Simulation summary

GGA-PBEsol run on half-Heusler ScPtSb (F-43m) finished: density = 9.560 g cm⁻³, mean nearest-neighbour distance = 2.733 Å, length of lattice vector a = 6.311 Å, average distance from the Pt site to its 8 nearest neighbors = 2.733 Å; vs lab value: a = 6.312 Å (powder)
GGA-PBEsol run on tantalum disilicide (I4/mmm) finished: wavenumber of the lowest-lying optical phonon at the Brillouin zone centre (negative if imaginary) = 270.0 cm⁻¹
TPSS run on CuZr (Pm-3m), -1.5% (001) biaxial strain finished: average DOS within approximately ±0.2 eV of the Fermi level = 1.352 states/eV per atom, average Fermi velocity = 3.020 10⁵ m/s
SevenNet-l3i5 (machine-learned potential) run on NbTaK₆O₁₆ (C2) (remark: without LO-TO splitting) finished: highest optical phonon frequency at Γ = 940 cm⁻¹
PET-OMAD-S (machine-learned potential) run on Zn₃CdSe₂Te₂ (Pm) finished: ΔEf = -0.5 eV per atom
GGA-PBEsol run on GeSiS₄ (I-4), +1% (001) biaxial strain finished: strain along the (001) plane normal = -1.104 %
revPBE+D3(BJ) run on Al3GaAs4 (P-43m) finished: atomic volume = 22 Å³/atom
GGA-PBE run on GaLiSSe, 2D sheet (remark: doubtful: the cell's symmetry or starting geometry may have kept it from a lower structure) finished: mean nearest-neighbour distance = 2.469 Å, geometric thickness (center to center of the outermost atoms) = 5.683 Å, length of lattice vector a = 3.487 Å, average distance from the Li site to its 4 nearest neighbors = 2.654 Å
PBE0@PBE run on GaInO₃ (R3c) finished: computed bandgap energy = 3.7 eV; vs lab value: GaInO3 (β-Ga2O3 type, C2/m): band gap = 3.3 eV (approximate)
GGA-PBE run on CsCl-type CuTi finished: spin polarization near the Fermi level = -4.81 %, C12 = 112.3 GPa
r²SCAN run on Cd5BeS3Se3 (P3m1) finished: directionally averaged hole effective mass (harmonic mean) = 0.403 mₑ, isotropic shear modulus μ (Hill approximation) = 16.68 GPa, Young's modulus E in the Hill approximation = 45.66 GPa, C11 = 79.20 GPa, C12 = 45.20 GPa
PET-OMAD-S (machine-learned potential) run on GaInBAs₃ (P3m1) finished: isotropic shear modulus μ (Hill approximation) = 34.23 GPa, Young's modulus E in the Hill approximation = 88.40 GPa, C11 = 110.0 GPa, C12 = 45.33 GPa, C13 = 41.85 GPa, C33 = 166.2 GPa
GGA-PBE run on Al₂GaN₃ (Cm), +1% (001) biaxial strain finished: directionally averaged hole effective mass (harmonic mean) = 0.617 mₑ, strain energy per atom = 2.410 meV atom⁻¹, average in-plane normal stress (+ tensile, − compressive) = 3.575 GPa
optB88-vdW run on Ga₂NP (P-6m2) finished: atomic volume = 21 Å³/atom
PBE+D3(BJ) run on Ga₂AsBi (P-4m2), in the Ga₂AsSb lattice finished: computed bandgap energy = 0.0 eV
SevenNet-0 (machine-learned potential) run on Au₂GeS₃ (Cc) (remark: doubtful: it relaxed to a cell whose proportions differ from the given one's by over 8%; without LO-TO splitting) finished: highest optical phonon frequency at Γ = 325 cm⁻¹
HSE run on AlGaIn₂N₄ (Cm) finished: computed bandgap energy = 1.8 eV
B3LYP run on PZT 50/50 (Imm2) finished: computed Eg^dir = 4.555 eV
HSEsol run on BiGe₂SbS₅, 2D sheet, both in-plane lattice constants changed by +0.75% (remark: doubtful) finished: ionization energy = 6.0 eV
PBE+SOC run on FePd (Pm-3m) (remark: not the ground state) finished: net spin moment = 1.7 μB/atom; vs lab value: Fe0.5Pd0.5 (alloy, Fm-3m): saturation moment per atom = 1.586 μB
GGA-PBEsol run on TiZrSi₄ (Amm2) finished: DOS at the Fermi level = 0.205 states/eV per atom
SevenNet-l3i5+D3(BJ) (machine-learned potential) run on Ca₂BrI₃ (P3m1) finished: atomic volume = 37 Å³/atom
GGA-PBE run on CoTb₂Ge₃ (P6/mmm) finished: atomic volume = 20 Å³/atom
PW91 run on Co₄Nb₃Ti (P4/mmm), +1% (001) biaxial strain finished: computed bandgap energy = 0.0 eV